First-principles data

We ran hybrid DFT (HSE06) on the (010) surface of MgCd2Zn2S5 (Cm) (7.9 Å film) and found that its calculated band gap is 3.3 eV.

We ran hybrid DFT (HSE06) on the (110) surface plane of La$_3$Pt$_2$NiZnSn$_2$ (Amm2) (7.8 Å thick film) and found that its calculated band gap is 0.0 eV.

When the (10$\bar{1}$0) surface plane of MoCo$_5$ (P$\bar{6}$2m) (11.3 Å thick film) is calculated with hybrid DFT (HSE06), the calculated band gap is 0.0 eV.

When Hf2NbMn3 (P4/mmm) is calculated with DFT (PBEsol), the calculated band gap is 0.0 eV.

We ran hybrid DFT (HSE06) on BiSnO$_2$Br (Fmm2) and found that its calculated band gap is 2.0 eV.

When NiGaSnSiO$_6$ (R3) is calculated with optB86b-vdW+SOC, the calculated band gap is 0.0 eV.

We ran hybrid DFT (HSE06) on WAl$_3$ (Fmmm) and found that its calculated band gap is 0.0 eV.

We ran HISS on the (010) surface of CdZnSeTe (Cc) (8.6 Å film) and found that its calculated band gap is 2.8 eV.

We ran DFT (PBEsol) on the (010) surface plane of BiIn$_3$S$_6$ (P2$_1$/m) (7.7 Å thick film) and found that its calculated band gap is 1.3 eV.

We ran optPBE-vdW on the (101) surface plane of WMo$_8$ (I4/mmm) (8.9 Å thick film) and found that its calculated band gap is 0.0 eV.

When the (001) surface plane of Hf$_2$Zr$_2$Nb$_3$N$_7$ (C2/m) (14.0 Å thick film) is calculated with hybrid DFT (HSE06), the calculated band gap is 0.0 eV.

When the (100) surface plane of NaAgF$_2$ (C2/m) (5.4 Å thick film) is calculated with DFT (PBEsol), the calculated band gap is 2.1 eV.

When an atomically thin sheet of Ga$_2$Te$_5$ (digallium pentatelluride) (Cmc2$_1$) (layer number N = 1) is calculated with rev-vdW-DF2, the calculated band gap is 0.9 eV. When Ga2Te5 (I4/m) is measured, the smallest direct gap is 1.36 eV (film, optical absorption corrected for scattering).

We ran GW (G₀W₀@PBEsol) on ilmenite SnTiO$_3$ and found that its calculated band gap is 2.5 eV. In the lab, it shows a band gap of 1.82 eV (powder, diffuse reflectance).

When the (100) surface plane of SrMgHfPt$_2$ (I$\bar{4}$m2) (6.5 Å thick film) is calculated with HISS+SOC, the calculated band gap is 0.0 eV.

We ran DFT (PBEsol) on CaZnIn (P$\bar{6}$2m) and found that its calculated band gap is 0.0 eV.

When TiSiO4 (I41md) is calculated with QSGW, the calculated band gap is 4.4 eV.

We ran hybrid DFT (HSE06) on Mg$_3$ZnAl$_3$Ge$_2$ (P$\bar{6}$2m) and found that its calculated band gap is 0.0 eV.

When the (100) surface plane of CdHg$_2$Se$_2$Te (Cmc2$_1$) (13.2 Å thick film) is calculated with vdW-DF2, the calculated band gap is 0.5 eV.

We ran rVV10 on an atomically thin sheet of LiScI$_4$ (C2/m) (layer count 4) and found that its calculated band gap is 1.4 eV.

We ran HSE03 on the (110) surface of MgSc2Ir (P4/mmm) (8.8 Å film) and found that its calculated band gap is 0.0 eV.

When the (100) surface plane of ZnIn$_5$Ga$_4$ (C2/m) (8.4 Å thick film) is calculated with r2SCAN+D3(BJ)-ATM, the calculated band gap is 0.0 eV.

When ordered InAs$_{0.5}$Sb$_{0.5}$ (I$\bar{4}$2d) is calculated with hybrid DFT (HSE06), the calculated band gap is 0.2 eV. In experiments on InAs0.5Sb0.5 (alloy, zinc blende, F-43m), the band gap is 0.11 eV (film, 5 K, magneto-infrared transmission).

We ran WC on AgZnPS$_2$O$_2$ (C2) and found that its calculated band gap is 1.8 eV.